{"formula": "orthorhombic LaAc2CuS5", "sg": "#36", "xc": "r2SCAN", "volume per atom [Å³ per atom]": 24.6}
{"formula": "trigonal NaMgNpBr6", "sg": "#163", "xc": "r2SCAN+U", "volume per atom [Å³ per atom]": 32.0}
{"formula": "rhombohedral Ni3Co3Te8", "sg": "#166", "xc": "r2SCAN", "volume per atom [Å³ per atom]": 21.1}
{"formula": "NaCuPO4", "sg": "P21/c", "experiment": "volume 10.92 Å³/atom (297 K, diffraction)", "xc": "r2SCAN+U", "volume per atom [Å³ per atom]": 10.9}
{"formula": "YPd2", "sg": "Cmcm", "xc": "r2SCAN", "volume per atom [Å³ per atom]": 18.8}
{"formula": "tetragonal Li2CoIn8", "sg": "#123", "xc": "r2SCAN", "volume per atom [Å³ per atom]": 21.8}
{"formula": "Ta2FeB2", "sg": "Cmmm", "xc": "r2SCAN", "volume per atom [Å³ per atom]": 11.3}
{"formula": "monoclinic Cs2FeGaS4", "sg": "#5", "xc": "r2SCAN+rVV10", "volume per atom [Å³ per atom]": 29.8}
{"formula": "monoclinic Ca2Rh2Zn", "sg": "#15", "xc": "r2SCAN", "volume per atom [Å³ per atom]": 20.3}
{"formula": "tetragonal ordered CaTe0.2Se0.8", "sg": "#87", "xc": "r2SCAN+rVV10", "volume per atom [Å³ per atom]": 27.0}
{"formula": "rhombohedral KNa2PrCl6", "sg": "#146", "xc": "r2SCAN+rVV10", "volume per atom [Å³ per atom]": 28.3}
{"formula": "rhombohedral KPd2(PO4)3", "sg": "#148", "xc": "r2SCAN", "volume per atom [Å³ per atom]": 12.1}
{"formula": "Sc4ZnGa", "sg": "C2/m", "xc": "r2SCAN", "volume per atom [Å³ per atom]": 20.8}
{"formula": "orthorhombic LiFeSe4O10", "sg": "#30", "xc": "r2SCAN+U", "volume per atom [Å³ per atom]": 13.2}
{"formula": "orthorhombic CaLa2Mg", "sg": "#71", "xc": "r2SCAN", "volume per atom [Å³ per atom]": 34.9}
{"formula": "LiCe2MnS5", "sg": "Cmc21", "xc": "r2SCAN", "volume per atom [Å³ per atom]": 20.2}
{"formula": "CeScI6", "sg": "P-31m", "xc": "r2SCAN+rVV10", "volume per atom [Å³ per atom]": 43.4}
{"formula": "AuZn15", "sg": "P-6m2", "xc": "r2SCAN", "volume per atom [Å³ per atom]": 14.3}
{"formula": "tetragonal CaIrN", "sg": "#131", "xc": "r2SCAN", "volume per atom [Å³ per atom]": 16.6}
{"formula": "monoclinic C5H5NICl (pyridine iodine monochloride)", "sg": "#11", "experiment": "volume 14.63 Å³/atom (295 K, diffraction)", "xc": "r2SCAN+rVV10", "volume per atom [Å³ per atom]": 13.8}
{"formula": "orthorhombic Sr2Pt9Al16", "sg": "#71", "xc": "r2SCAN", "volume per atom [Å³ per atom]": 17.0}
{"formula": "orthorhombic Ti5Ga2P2", "sg": "#64", "xc": "r2SCAN", "volume per atom [Å³ per atom]": 15.4}
{"formula": "monoclinic BaAg2CuF6", "sg": "#14", "xc": "r2SCAN", "volume per atom [Å³ per atom]": 15.6}
{"formula": "SrY2Al9", "sg": "R-3m", "xc": "r2SCAN", "volume per atom [Å³ per atom]": 20.2}